Calculations on TeBrCl (#14) with r²SCAN+rVV10 yield an atomic volume of 30.4 Å³ per atom.
Calculations on Ga2Pd2La (#129) with DFT-r2SCAN yield an atomic volume of 19.6 Å³ per atom.
With r²SCAN+rVV10, we obtain for ZnKAs (#194) an atomic volume of 25.7 Å³ per atom. Experiment gives ZnKAs (P63/mmc) a volume of 26.43 Å³/atom (diffraction).
With DFT-r2SCAN, we obtain for TaCuAl (Amm2) an atomic volume of 14.3 Å³ per atom.
Calculations on Zr4Co2In4Sb (P2/m) with DFT-r2SCAN yield an atomic volume of 20.4 Å³ per atom.
Calculations on Th2CN (#166) with DFT-r2SCAN yield an atomic volume of 18.4 Å³ per atom.
Calculations on La2MoO6 (P212121) with DFT-r2SCAN yield an atomic volume of 15.0 Å³ per atom. As measured, La2MoO6 (I-42m) has a volume of 14.85 Å³/atom (diffraction).
With r²SCAN+U, we obtain for W2CoLa2Sr2O12 (#166) an atomic volume of 12.7 Å³ per atom.
Calculations on Bi3AcS6 (#11) with r²SCAN+rVV10 yield an atomic volume of 25.4 Å³ per atom.
With DFT-r2SCAN, we obtain for Ga2GeO5 (#63) an atomic volume of 10.7 Å³ per atom.
Calculations on PbCdF6 (R-3) with DFT-r2SCAN yield an atomic volume of 15.6 Å³ per atom.
Calculations on Cs3Co2F9 (C2/c) with r²SCAN+U yield an atomic volume of 18.0 Å³ per atom.
Calculations on BaZrB2O6 (#148) with r²SCAN+rVV10 yield an atomic volume of 13.0 Å³ per atom. Experiment gives BaZrB2O6 (R3c) a volume of 13.07 Å³/atom (diffraction).
With r²SCAN+rVV10, we obtain for ordered Sb2Se0.75S2.25 (#2) an atomic volume of 25.4 Å³ per atom.
Calculations on Ni3K2F8 (#12) with r²SCAN+U yield an atomic volume of 14.8 Å³ per atom.
With r²SCANh, we obtain for Th3N4 (R-3m) an atomic volume of 16.9 Å³ per atom. In experiments on it, the volume is 16.96 Å³/atom (diffraction).